Calculated properties

With DFT-PBEsol, we obtain for Mo6RuNi (Pm-3) (-1.5% uniaxial strain along [001]) a volume per atom of 14.5 Å³/atom.
Calculations on B2 MgSc (#221) (-0.8% uniaxial strain parallel to [110]) with PET-MAD-S 1.6 (machine-learned potential) yield a volume per atom of 23.3 Å³/atom.
Calculations on LiB (#194) with PET-OMAD-S (machine-learned potential) yield a volume per atom of 10.6 Å³/atom.
With PET-MAD-S 1.6 (machine-learned potential), we obtain for Au2C (#136) a volume per atom of 15.3 Å³/atom.
Calculations on B4N3As (#25) ((100) biaxial strain, ε = +0.5%) with GFN1-xTB (tight binding) yield a volume per atom of 7.7 Å³/atom.
Calculations on PtPd4 (#166) with EAM (force field) yield a volume per atom of 14.7 Å³/atom.
Calculations on InS (Pnnm) with PET-OMAD-S (machine-learned potential) (remark: doubtful: it relaxed to a cell whose proportions differ from the given one's by over 8%) yield a volume per atom of 23.1 Å³/atom. In experiments on InS (Pnnm), the volume is 23.29 Å³/atom (diffraction).
With DFT-r2SCAN, we obtain for LiAsF6 (#148) ((0001) biaxial strain, ε = -1.6%) (remark: doubtful: two programs disagree under PBEsol) a volume per atom of 11.0 Å³/atom.
With vdW-DF-cx, we obtain for LaIr3 (R-3m) (at 4 GPa) a volume per atom of 18.0 Å³/atom.
With DFT-PBEsol, we obtain for NbNiCo2 (#123) a volume per atom of 11.6 Å³/atom.
Calculations on Cu2Se (#224) with DFT-PBEsol yield a volume per atom of 22.7 Å³/atom. As measured, Cu2Se (F-43m) has a volume of 16.60 Å³/atom (diffraction).
Calculations on NaLiBi2O6 (R3) with DFT-PBEsol yield a volume per atom of 13.5 Å³/atom.